Task: estimate the r2SCAN result for trigonal InNaSiF6 (space group P312) (remark: without LO-TO splitting).
Answer: highest zone-center phonon 698 cm⁻¹

Q: What does MACE-MPA-0+D3(BJ) (machine-learned potential) give for trigonal Sn3GeS2Se6 (space group P3m1) (+0.8% biaxial strain in the (0001) plane) (remark: without LO-TO splitting)?
A: The highest zone-center phonon is 306 cm⁻¹.

Task: estimate the PBEsol result for monoclinic LuY3B4 (space group Cm) (remark: without LO-TO splitting).
Answer: highest zone-center phonon 966 cm⁻¹

Task: estimate the EAM (force field) result for monoclinic Ag2Ni3Co (space group P2/m) (remark: without LO-TO splitting).
Answer: highest zone-center phonon 270 cm⁻¹

Q: What does PBEsol give for KTlSi (space group P-6m2) (remark: without LO-TO splitting)?
A: The highest zone-center phonon is 271 cm⁻¹.

Q: What does HSE06 give for RuNiGaAl (space group Pmmm) (remark: without LO-TO splitting)?
A: The highest zone-center phonon is 370 cm⁻¹.

Task: estimate the HSE12 result for hexagonal SnTi2 (space group P6_3/mmc) (at 12 GPa) (remark: without LO-TO splitting).
Answer: highest zone-center phonon 338 cm⁻¹

Task: estimate the HSE06 result for tetragonal Ir2Ti2Ca (space group I4/mmm) (at 2.5 GPa) (remark: without LO-TO splitting).
Answer: highest zone-center phonon 312 cm⁻¹

Task: estimate the PET-OMat-S (machine-learned potential) result for rhombohedral MgEu3Se2Te2 (space group R3m) (remark: without LO-TO splitting).
Answer: highest zone-center phonon 211 cm⁻¹

Q: What does r2SCAN give for cubic copper(I) tetracyanoborate (space group P-43m) (-1.6% biaxial strain in the (001) plane) (remark: without LO-TO splitting)?
A: The highest zone-center phonon is 2317 cm⁻¹.

Q: What does MACE-MPA-0 (machine-learned potential) give for orthorhombic silver sesquioxide (space group Fdd2) (-3% biaxial strain in the (100) plane) (remark: without LO-TO splitting)?
A: The highest zone-center phonon is 504 cm⁻¹.

Task: estimate the HSE06 result for trigonal Ta2CN (space group P3m1) (remark: without LO-TO splitting).
Answer: highest zone-center phonon 696 cm⁻¹

Task: estimate the PBEsol result for SbRhF6 (space group R-3) (remark: without LO-TO splitting).
Answer: highest zone-center phonon 516 cm⁻¹

Q: What does PBEsol give for orthorhombic Sn2TiMg5 (space group C222) (on the lattice of Mg5TiAl2) (remark: without LO-TO splitting)?
A: The highest zone-center phonon is 300 cm⁻¹.

Task: estimate the r2SCAN result for AlPd3 (space group Pm-3m) (remark: without LO-TO splitting).
Answer: highest zone-center phonon 232 cm⁻¹

Task: estimate the PBEsol result for hexagonal yttrium indate (space group P6_3/mmc) (remark: without LO-TO splitting).
Answer: highest zone-center phonon 617 cm⁻¹
When YInO3 (P63cm) is measured, the highest zone-centre phonon is 611 cm⁻¹ (powder, 295 K, Raman).

Task: estimate the LDA result for CoSi2 (space group I4/mcm) (remark: without LO-TO splitting).
Answer: highest zone-center phonon 446 cm⁻¹

Q: What does PBEsol give for CoAl5 (space group I4/mcm) (remark: without LO-TO splitting)?
A: The highest zone-center phonon is 439 cm⁻¹.

Q: What does PBEsol give for cubic HgBa2Ge (space group Fm-3m) (remark: without LO-TO splitting)?
A: The highest zone-center phonon is 100 cm⁻¹.

Q: What does MACE-MPA-0 (machine-learned potential) give for rhombohedral GaBAs2 (space group R3m) (at 5 GPa) (remark: without LO-TO splitting)?
A: The highest zone-center phonon is 412 cm⁻¹.

Q: What does r²SCAN+D3(BJ) give for YInS3 (space group Cmc21) (on the lattice of ScInS3) (remark: without LO-TO splitting)?
A: The highest zone-center phonon is 398 cm⁻¹.

Q: What does r2SCAN give for trigonal GaIn2Sc3N6 (space group P3m1) (+3.38% shear strain between [1-100] and [0001]) (remark: without LO-TO splitting)?
A: The highest zone-center phonon is 682 cm⁻¹.

Task: estimate the HSE06 result for orthorhombic Cd2BeO3 (space group Imm2) (-1.6% biaxial strain in the (001) plane) (remark: without LO-TO splitting).
Answer: highest zone-center phonon 773 cm⁻¹

Q: What does PBEsol give for AuCd-type PtNb (+3.6% shear strain between [010] and [001]) (remark: without LO-TO splitting)?
A: The highest zone-center phonon is 214 cm⁻¹.